| compound | space group | lab value | theory | remark | result |
|---|---|---|---|---|---|
| rhombohedral Zr3Mo2 | R-3m, #166 | - | r2SCAN meta-GGA | - | density 7.852 g/cm³; mean distance to the nearest neighbour 2.757 Å; lattice constant a 4.806 Å; lattice constant c 14.77 Å; mean distance from the Zr site to its 14 nearest neighbours 3.146 Å |
| cubic Pt4In7Sn | P-43m, #215 | - | r2SCAN meta-GGA | - | density 10.70 g/cm³; mean distance to the nearest neighbour 2.770 Å; lattice constant a 6.417 Å; mean distance from Sn to its 4 nearest neighbours 2.751 Å; mean distance from In to its 4 nearest neighbours 2.783 Å |
| Ag2BaGeCl6 | R3 | - | r2SCAN meta-GGA | - | density 3.811 g/cm³; mean distance to the nearest neighbour 2.633 Å; lattice constant a 7.175 Å; lattice constant c 18.72 Å; mean distance from the Ba site to its 6 nearest neighbours 3.097 Å |
| anti-K2NiF4-type K4OBr2 | - | a = 5.145, c = 16.527 Å (anti-K2NiF4 type) | HSE06 hybrid DFT | - | density 2.461 g/cm³; mean distance to the nearest neighbour 2.795 Å; lattice constant a 5.190 Å; lattice constant c 16.64 Å; mean distance from the K site to its first shell of neighbours 2.584 Å |
| RbAuC2 | P42/mmc | - | r2SCAN meta-GGA | - | density 4.761 g/cm³; mean distance to the nearest neighbour 1.942 Å; lattice constant a 5.165 Å; lattice constant c 8.013 Å; mean distance from Rb to its 8 nearest neighbours 3.327 Å |
| EuSi2 | P6/mmm | a = 4.052, c = 4.482 Å (diffraction); EuSi2 (tetragonal, I41/amd): density = 5.46 g/cm³ | DFT (PBEsol) | not the ground state | density 5.951 g/cm³; mean distance to the nearest neighbour 2.596 Å; lattice constant a 4.055 Å; lattice constant c 4.077 Å; mean distance from the Eu site to its 12 nearest neighbours 3.105 Å |
| monoclinic KNaYScS4 | P2/m, #10 | - | r2SCAN meta-GGA | - | density 2.884 g/cm³; mean distance to the nearest neighbour 2.757 Å; lattice constant a 6.780 Å; lattice constant b 3.918 Å; lattice constant c 7.386 Å; β of the conventional cell 108.0 ° |
| trigonal Sr3Se2Te | P-3m1, #164 | - | r2SCAN meta-GGA | - | density 4.583 g/cm³; mean distance to the nearest neighbour 3.190 Å; lattice constant a 4.537 Å; lattice constant c 11.15 Å; mean distance from the Sr site to its 6 nearest neighbours 3.213 Å |
| triclinic La4LuSc3O12 | P-1, #2 | - | HSE06 hybrid DFT | - | density 6.448 g/cm³; mean distance to the nearest neighbour 2.160 Å; lattice constant a 5.696 Å; lattice constant b 5.851 Å; lattice constant c 8.171 Å; mean distance from Lu to its 6 nearest neighbours 2.192 Å |
| trigonal ordered HfSeTe0.25S0.75 | P3m1, #156 | - | r²SCAN+D3(BJ) | - | density 6.862 g/cm³; mean distance to the nearest neighbour 2.608 Å; lattice constant a 7.458 Å; lattice constant c 6.298 Å; mean distance from Te to its 3 nearest neighbours 2.864 Å; mean distance from S to its 3 nearest neighbours 2.545 Å |
| Ti4CoSi | I422 | - | r2SCAN meta-GGA | - | density 5.134 g/cm³; mean distance to the nearest neighbour 2.543 Å; lattice constant a 6.058 Å; lattice constant c 4.908 Å; mean distance from the Ti site to its 15 nearest neighbours 2.951 Å |
| hexagonal zinc selenide | P63/mmc, #194 | ZnSe (cubic, F-43m): density = 5.266 g/cm³ (300 K) | r2SCAN meta-GGA | - | density 6.312 g/cm³; mean distance to the nearest neighbour 2.668 Å; lattice constant a 3.783 Å; lattice constant c 6.129 Å; shortest distance from Zn to another atom 2.668 Å |
| rhombohedral Ag5Pd | R32, #155 | - | r2SCAN meta-GGA | - | density 10.62 g/cm³; mean distance to the nearest neighbour 2.866 Å; lattice constant a 4.974 Å; lattice constant c 14.14 Å; mean distance from the Pd site to its 12 nearest neighbours 2.874 Å |
| tetragonal BeCd2S2Se | I-4m2, #119 | - | r2SCAN meta-GGA | - | density 4.681 g/cm³; mean distance to the nearest neighbour 2.385 Å; lattice constant a 3.899 Å; lattice constant c 17.59 Å; mean distance from the Be site to its 4 nearest neighbours 2.213 Å |
| tetragonal Y4Zr4Pb3Sb | I4mm, #107 | - | r2SCAN meta-GGA | - | density 7.614 g/cm³; mean distance to the nearest neighbour 3.126 Å; lattice constant a 6.213 Å; lattice constant c 16.54 Å; mean distance from Pb to its 9 nearest neighbours 3.159 Å; mean distance from Sb to its 9 nearest neighbours 3.144 Å |
| orthorhombic SnCd6S3Te4 | Imm2, #44 | - | DFT (PBEsol) | - | density 6.582 g/cm³; mean distance to the nearest neighbour 2.709 Å; lattice constant a 5.573 Å; lattice constant b 29.64 Å; lattice constant c 4.275 Å |
| tetragonal ZnAg | I41/amd, #141 | - | r2SCAN meta-GGA | - | density 9.219 g/cm³; mean distance to the nearest neighbour 2.695 Å; lattice constant a 3.811 Å; lattice constant c 8.597 Å; mean distance from the Zn site to its 12 nearest neighbours 2.813 Å |
| cubic SnSTe | F-43m, #216 | - | r2SCAN meta-GGA | - | density 5.252 g/cm³; mean distance to the nearest neighbour 2.719 Å; lattice constant a 11.21 Å; mean distance from the Sn site to its 3 nearest neighbours 2.602 Å |
| orthorhombic GaAl3P3N | Amm2, #38 | - | HSE06 hybrid DFT | - | density 3.007 g/cm³; mean distance to the nearest neighbour 2.143 Å; lattice constant a 3.712 Å; lattice constant b 7.405 Å; lattice constant c 10.35 Å; mean distance from the N site to its 4 nearest neighbours 2.070 Å |
| rhombohedral ScNiF6 | R-3, #148 | - | r2SCAN meta-GGA | - | density 3.489 g/cm³; mean distance to the nearest neighbour 1.909 Å; lattice constant a 5.149 Å; lattice constant c 13.53 Å; mean distance from the Ni site to its 6 nearest neighbours 1.894 Å |
| trigonal HfNb3Ga2N2 | P3m1, #156 | - | r2SCAN meta-GGA | - | density 8.992 g/cm³; mean distance to the nearest neighbour 2.340 Å; lattice constant a 3.131 Å; lattice constant c 13.59 Å; mean distance from the Nb site to its 3 nearest neighbours 2.179 Å |
| triclinic ordered Ba2GeSe0.5S3.5 | P1, #1 | - | r2SCAN meta-GGA | - | density 4.155 g/cm³; mean distance to the nearest neighbour 2.490 Å; lattice constant a 6.802 Å; lattice constant b 6.913 Å; lattice constant c 8.972 Å; mean distance from the Ge site to its 4 nearest neighbours 2.230 Å |
| tetragonal Ni5GeGa | P4/mmm, #123 | - | r2SCAN meta-GGA | - | density 8.616 g/cm³; mean distance to the nearest neighbour 2.403 Å; lattice constant a 3.611 Å; lattice constant c 6.442 Å; mean distance from the Ga site to its 8 nearest neighbours 2.381 Å |
| rhombohedral Ca3LaY3O9 | R3, #146 | - | r2SCAN meta-GGA | - | density 4.456 g/cm³; mean distance to the nearest neighbour 2.252 Å; lattice constant a 5.835 Å; lattice constant c 25.40 Å; mean distance from the Ca site to its first shell of neighbours 2.380 Å |
| trigonal Ba3Ag2Cd2As4 | P-3m1, #164 | - | DFT (PBEsol) | - | density 6.516 g/cm³; mean distance to the nearest neighbour 2.858 Å; lattice constant a 4.540 Å; lattice constant c 16.45 Å; mean distance from the Ag site to its 3 nearest neighbours 2.621 Å |
| trigonal ordered Sr0.5Ca0.5CdSn | P3m1, #156 | - | DFT (PBEsol) | - | density 6.098 g/cm³; mean distance to the nearest neighbour 3.008 Å; lattice constant a 4.875 Å; lattice constant c 7.806 Å; mean distance from the Cd site to its first shell of neighbours 3.002 Å |
| triclinic Bi5SbO8S | P1, #1 | - | DFT (PBEsol) | - | density 8.261 g/cm³; mean distance to the nearest neighbour 2.162 Å; lattice constant a 6.757 Å; lattice constant b 6.760 Å; lattice constant c 7.744 Å; mean distance from Bi to its 5 nearest neighbours 2.358 Å |
| trigonal Ba2PbS3 | P-3m1, #164 | - | r2SCAN meta-GGA | - | density 5.174 g/cm³; mean distance to the nearest neighbour 3.119 Å; lattice constant a 4.450 Å; lattice constant c 10.82 Å; mean distance from the Ba site to its 6 nearest neighbours 3.176 Å |
| tetragonal Cu3Al2 | I4/mmm, #139 | Cu3Al2 (δ): density = 6.25 g/cm³ | r2SCAN meta-GGA | - | density 6.472 g/cm³; mean distance to the nearest neighbour 2.528 Å; lattice constant a 3.010 Å; lattice constant c 13.85 Å; mean distance from the Cu site to its 14 nearest neighbours 2.703 Å |
| tetragonal MnPd8 | I4/mmm, #139 | - | r2SCAN meta-GGA | - | density 11.22 g/cm³; mean distance to the nearest neighbour 2.740 Å; lattice constant a 8.296 Å; lattice constant c 3.898 Å; mean distance from the Pd site to its 12 nearest neighbours 2.765 Å |
| monoclinic LaAuTe2 | C2/m, #12 | - | r2SCAN meta-GGA | - | density 7.019 g/cm³; mean distance to the nearest neighbour 2.772 Å; lattice constant a 7.915 Å; lattice constant b 5.304 Å; lattice constant c 6.921 Å; β of the conventional cell 105.8 ° |
| FeIr4 | R-3m | - | r2SCAN meta-GGA | - | density 19.75 g/cm³; mean distance to the nearest neighbour 2.651 Å; lattice constant a 2.707 Å; lattice constant c 32.76 Å; mean distance from the Fe site to its 12 nearest neighbours 2.663 Å |